Calculated properties

compound, space group, case, functional, remark, result, observed
Sc₄HfRu, "P4/mmm, #123", -, hybrid DFT (HSE06), -, B0 80 GPa, -
LiAl2TaO6, Pnnm, -, MACE-MPA-0 (machine-learned potential), without LO-TO splitting, ω_max(Γ) 882 cm-1, -
ScGaAlN₃, "P3m1, #156", +0.5% uniaxial strain parallel to [11̄00], OFR2, -, elastic strain energy 0.266 meV/atom; uniaxial stress (tension positive) 1.876 GPa, -
B2 MnPd, Pm-3m, +1% biaxial strain in the (110) plane, PET-OMat-S (machine-learned potential), not the ground state, elastic strain energy 1.886 meV/atom; average in-plane stress (tensile positive) 1.952 GPa, -
Ca₂Pd₃Cu, "R3̄m, #166", -, MACE-MPA-0 (machine-learned potential), -, Voigt–Reuss–Hill shear modulus 36.46 GPa; Young's modulus (Voigt–Reuss–Hill average) 94.62 GPa; elastic constant C11 135.1 GPa; elastic constant C12 51.98 GPa; elastic constant C13 47.22 GPa; elastic constant C33 138.5 GPa, -
Sn₅GeSi₃C, "Cm, #8", -, PET-MAD-S 1.6 (machine-learned potential), -, lowest ω_opt(Γ) (< 0 if imaginary) 51.97 cm-1, -
Fr₂KTl₃Cl₆, "Amm2, #38", -, DFT-PBEsol, -, hole effective mass (harmonic mean over directions) 0.729 m₀, -
Na₂BiInS₄, "P2/m, #10", -, DFT-PBEsol, -, B0 46 GPa, -
ScZrRhCu, F-43m, "+2.25% biaxial strain in the (001) plane, other dimensions held", DFT (r2SCAN), -, mean distance to the closest neighbouring atom 2.858 Å; minimum first-shell coordination distance d_min of Cu 2.858 Å; maximum first-shell bond length around copper 2.858 Å, -
Rb₃TlCl₄, "I4/mmm, #139", "(100) biaxial strain, ε = -3%", hybrid DFT (HSE06), -, calculated band gap 4.6 eV, -
Rb₂NbSeCl₅, "I4mm, #107", at 4 gigapascals, DFT-PBEsol, doubtful, average electronic part of the relative permittivity 4.778; long-wavelength index of refraction (isotropic average) 2.186, -
HfTi₂S₆, "P3̄1m, #162", "(0001) biaxial strain, ε = -1%", rVV10, -, lowest ω_opt(Γ) (< 0 if imaginary) 55.75 cm-1, -
ZrSn₂, "I4/mcm, #140", in the NbSn₂ lattice, hybrid DFT (HSE06), -, electronic density of states near the Fermi level (within about 0.2 eV) 0.588 states/eV per atom, -
LiY₂AuO₂Te₂, "P4̄m2, #115", +0.8% uniaxial strain parallel to [100], PET-OMat-S (machine-learned potential), -, volume 20 Å3/atom, -
RbLiCl2, P4/nmm, +0.8% uniaxial strain along [001], DFT (LDA), -, calculated band gap 4.5 eV, -
MoPt2Au, P4/mmm, -, SevenNet-l3i5 (machine-learned potential), -, "elastic constant C44 42.31 GPa; Voigt-Reuss-Hill Poisson ratio ν_VRH 0.358; speed of sound (longitudinal, polycrystalline) 3.580 km/s; S-wave velocity of the polycrystalline material 1.684 km/s; Debye characteristic temperature from elastic data 222.9 K", -
MgAu₅As, "P4/mmm, #123", -, MACE-MPA-0 (machine-learned potential), -, B0 91 GPa, -
MoVTe₄, "P6̄m2, #187", -3% uniaxial strain parallel to [11̄00], r2SCAN+rVV10, -, average transverse strain 0.752 %, -
rock-salt CaO, -, -, SCAN, -, volume 14 Å3/atom, "volume = 13.97 Å³/atom (293 K, diffraction)"
Sc2Hf3N4, P-3m1, -, PET-OMAD-S (machine-learned potential), -, volume 13 Å3/atom, -
Cd₄S₂SeTe, "R3m, #160", +0.75% uniaxial strain parallel to [11̄00], DFT (r2SCAN), -, average transverse strain -0.264 %, -
Au₂In₂TeSe₃, "C2, #5", -, DFT-PBEsol, -, E_form -0.2 eV atom⁻¹, -
WRh₂Al₃, "P4/mmm, #123", -, DFT-PBEsol, -, E_form -0.6 eV atom⁻¹, -
LaAuSe₂, "Pnnm, #58", "(010) biaxial strain, ε = -3%", PET-OMat-S+D3(BJ) (machine-learned potential), -, elastic strain energy 4.887 meV/atom; average in-plane stress (tensile positive) -0.992 GPa, -